crystal  space group  case  theory  remark  result  measured
V3Mn4Si  R-3m, No. 166  -1% [1-100] uniaxial strain  DFT-PBEsol  -  cell parameter along the c axis 19.68 Å; ρ_calc 7.441 g/cm³; mean distance to the closest neighbouring atom 2.401 Å; shortest V–neighbor distance in the first coordination shell 2.386 Å; first-shell V bond distance (max.) 2.861 Å; mean lateral strain ε_lat 0.297 %  -
CS2  Cmce  -1.6% biaxial strain in the (001) plane  HSE06+D3  doubtful: two programs disagree under rVV10  cell parameter along the c axis 9.856 Å  CS2 (Cmce): a = 6.344, b = 5.524, c = 8.997 Å (single crystal, 143 K, single-crystal X-ray diffraction, on the paper's own axes)
Ag5Cu3  I4mm, No. 107  -1% [100] uniaxial strain  DFT (r2SCAN)  -  cell parameter along the c axis 15.33 Å; ρ_calc 10.03 g/cm³; mean distance to the closest neighbouring atom 2.662 Å; shortest Ag–neighbor distance in the first coordination shell 2.600 Å; first-shell Ag bond distance (max.) 2.939 Å; mean lateral strain ε_lat 0.412 %  -
LaY3Ag4O4  I4mm, No. 107  biaxial ε_∥ = -2%, (100) plane  DFT (r2SCAN)  -  cell parameter along the c axis 14.81 Å; ρ_calc 6.737 g/cm³; mean distance to the closest neighbouring atom 2.437 Å; shortest Y–neighbor distance in the first coordination shell 2.208 Å; first-shell Y bond distance (max.) 2.212 Å; strain perpendicular to the (100) plane 0.960 %  -
chromium(III) phosphide (CrP)  I4_1md, No. 109  -  DFT (r2SCAN)  doubtful  cell parameter along the c axis 10.62 Å  -
Ge5SnS5Se  P3m1  -4.5% biaxial strain in the (10-10) plane  DFT-PBEsol  -  cell parameter along the c axis 18.47 Å  -
ordered LuW0.5Mo0.5  P4mm, No. 99  biaxial ε_∥ = -1%, (100) plane  DFT (r2SCAN)  -  cell parameter along the c axis 7.931 Å; ρ_calc 12.32 g/cm³; mean distance to the closest neighbouring atom 2.833 Å; shortest Lu–neighbor distance in the first coordination shell 2.972 Å; first-shell Lu bond distance (max.) 3.630 Å; strain perpendicular to the (100) plane 0.397 %  -
BaZrAs2  P63/mmc  -1% biaxial strain in the (10-10) plane  DFT (r2SCAN)  -  cell parameter along the c axis 14.67 Å; ρ_calc 5.929 g/cm³; mean distance to the closest neighbouring atom 2.886 Å; shortest As–neighbor distance in the first coordination shell 2.774 Å; first-shell As bond distance (max.) 2.790 Å; strain perpendicular to the (10-10) plane 0.846 %  -
Na2LiRhH6  P-3m1, No. 164  -  DFT-PBEsol  doubtful  cell parameter along the c axis 4.940 Å  -
CdInGaGeN4  I-4, No. 82  -2% [100] uniaxial strain  hybrid DFT (HSE06)  -  cell parameter along the c axis 9.086 Å; ρ_calc 6.753 g/cm³; mean distance to the closest neighbouring atom 1.956 Å; shortest N–neighbor distance in the first coordination shell 1.860 Å; first-shell N bond distance (max.) 2.244 Å; mean lateral strain ε_lat 0.792 %  -
TaTi2SiC4  P3m1, No. 156  biaxial ε_∥ = -4.5%, (10-10) plane  DFT (r2SCAN)  -  cell parameter along the c axis 10.39 Å; ρ_calc 6.067 g/cm³; mean distance to the closest neighbouring atom 1.941 Å; shortest C–neighbor distance in the first coordination shell 1.842 Å; first-shell C bond distance (max.) 2.086 Å; strain perpendicular to the (10-10) plane 4.234 %  -
ordered HgGeSe0.5S0.5  Fmm2, No. 42  -  DFT-PBEsol  doubtful  cell parameter along the c axis 14.55 Å  -
CoNiP  P4/nmm, No. 129  biaxial ε_∥ = -1.5%, (100) plane  DFT (r2SCAN)  -  cell parameter along the c axis 5.588 Å; ρ_calc 7.833 g/cm³; mean distance to the closest neighbouring atom 2.121 Å; shortest Ni–neighbor distance in the first coordination shell 2.213 Å; first-shell Ni bond distance (max.) 2.375 Å; strain perpendicular to the (100) plane 1.591 %  -
Mg2ZnO3  I4/mmm, No. 139  biaxial ε_∥ = -0.5%, (100) plane  DFT-PBEsol  -  cell parameter along the c axis 12.61 Å; ρ_calc 4.761 g/cm³; mean distance to the closest neighbouring atom 2.096 Å; shortest Mg–neighbor distance in the first coordination shell 2.087 Å; first-shell Mg bond distance (max.) 2.117 Å; strain perpendicular to the (100) plane 0.297 %  -
C24H16  P2_1, No. 4  2 GPa  rVV10  doubtful  cell parameter along the c axis 16.41 Å; volumetric strain -9.259 %  C24H16 (P21): a = 6.157, b = 7.252, c = 16.757 Å (single crystal, single-crystal X-ray diffraction, on the paper's own axes)
Mn4NiAl5  P4/mmm, No. 123  biaxial ε_∥ = -2%, (100) plane  DFT (r2SCAN)  -  cell parameter along the c axis 17.11 Å; ρ_calc 5.412 g/cm³; mean distance to the closest neighbouring atom 2.560 Å; shortest Al–neighbor distance in the first coordination shell 2.459 Å; first-shell Al bond distance (max.) 2.763 Å; strain perpendicular to the (100) plane 0.968 %  -